Calculated properties

PBEsol gives V$_{Sb}^{0}$ (site 2 of 2) in triclinic ordered AlP$_{0.25}$As$_{0.25}$Sb$_{0.5}$ in No. 1 (simulation box of 32 atoms) (remark: doubtful) a computed largest E$_{g}$ near the Fermi energy of 0.482 eV.

B3LYP predicts that a neutral Si vacancy (site 3 of 5) in GeSi5 in P3m1 (24-atom cell) has a computed largest E$_{g}$ near the Fermi energy of 1.863 eV and a computed energy gap between occupied and unoccupied states of 1.863 eV.

HSE06@PBE predicts that C$_{N}$ in SD-Li$_{2}$PNO$_{2}$ (25% C-doped) has a computed largest E$_{g}$ near the Fermi energy of 4.036 eV, a computed energy gap between occupied and unoccupied states of 2.614 eV, a total spin moment per cell of 1 μ_B and a highest spin magnetic moment among all atomic sites of 0.230 μ_B.

HSE06@PBE predicts that monoclinic Mg$_{5}$CdO$_{6}$ in No. 12 has a computed largest E$_{g}$ near the Fermi energy of 4.421 eV and a computed energy gap between occupied and unoccupied states of 4.421 eV.

HSE06 gives Sb$_{Se}$ in hexagonal MoSSe in No. 187 ((0001)-oriented, in-plane biaxial strain of +2%, 1 of 8 sites doped) a computed largest E$_{g}$ near the Fermi energy of 0.652 eV and a computed energy gap between occupied and unoccupied states of 0.000 eV. In the lab, MoSSe (P3m1) shows an optical gap of 1.78 eV (film, 1 layer, 0 K, photoluminescence of the neutral exciton).

PBE+D3(BJ) predicts that a 2D sheet of GaSe has a computed largest E$_{g}$ near the Fermi energy of 1.769 eV and a computed energy gap between occupied and unoccupied states of 1.769 eV.

PBEsol+D3 predicts that Sn$_{Al}$ (site 1 of 3) in orthorhombic ordered Ga$_{0.25}$Al$_{0.75}$P in No. 31 (8.33% Sn-doped) has a computed largest E$_{g}$ near the Fermi energy of 1.238 eV and a computed energy gap between occupied and unoccupied states of 0.000 eV.

r2SCAN0 gives Sc2ZnGeO6 in R3 a computed largest E$_{g}$ near the Fermi energy of 6.137 eV and a computed energy gap between occupied and unoccupied states of 6.137 eV.

HSE06@PBE predicts that Te$_{I}$ (next to 2 Cd) in tetragonal ordered Cd$_{0.5}$Hg$_{0.5}$I$_{2}$ in No. 115 (12.5% Te-doped) has a computed largest E$_{g}$ near the Fermi energy of 0.805 eV and a computed energy gap between occupied and unoccupied states of 0.730 eV.

rSCAN predicts that a 2D sheet of WSSe has a computed largest E$_{g}$ near the Fermi energy of 1.940 eV and a computed energy gap between occupied and unoccupied states of 1.940 eV.

PBE0@PBE predicts that ZnSiO3 in C2/m has a computed largest E$_{g}$ near the Fermi energy of 5.880 eV and a computed energy gap between occupied and unoccupied states of 5.880 eV.

revPBE+D3(BJ) gives V$_{N}^{0}$ (site 2 of 4) in trigonal ordered In$_{0.25}$Al$_{0.75}$N in No. 156 (simulation box of 32 atoms) (remark: doubtful: the moment doesn't fit the electron count, so bands are partly filled on this k-mesh) a computed largest E$_{g}$ near the Fermi energy of 1.087 eV and a computed energy gap between occupied and unoccupied states of 0.000 eV.

HSE06+D4 predicts that V$_{O}^{0}$ in stishovite (SiO$_{2}$) in No. 136 (simulation box of 24 atoms) has a computed largest E$_{g}$ near the Fermi energy of 4.973 eV and a computed energy gap between occupied and unoccupied states of 4.973 eV. In the lab, undoped SiO2 (P42/mnm) shows an optical gap of 8.75 eV (single crystal, 290 K, optical absorption threshold).

HSE06 predicts that Li$_{I}^{0}$ in hexagonal LiIO$_{3}$ in No. 173 (simulation box of 30 atoms) has a computed largest E$_{g}$ near the Fermi energy of 2.236 eV, a computed energy gap between occupied and unoccupied states of 0.000 eV, a total spin moment per cell of 2 μ_B and a highest spin magnetic moment among all atomic sites of 0.218 μ_B. As measured, undoped LiIO3 (P63) has a band gap of 4.37 eV (room-temperature experimental gap).

HSE06@PBE gives Cd$_{Hg}$ in tetragonal ordered Hg$_{0.2}$Zn$_{0.8}$Te in No. 82 (1 out of 4) a computed largest E$_{g}$ near the Fermi energy of 1.830 eV and a computed energy gap between occupied and unoccupied states of 1.830 eV.

PBE0@PBE predicts that In$_{Ga}$ in β-GaAlO$_{3}$ (1 out of 6) has a computed largest E$_{g}$ near the Fermi energy of 5.712 eV and a computed energy gap between occupied and unoccupied states of 5.712 eV. As measured, GaAlO3 (alloy, R-3c) has a band gap of 6.45 eV (film, XPS energy-loss onset).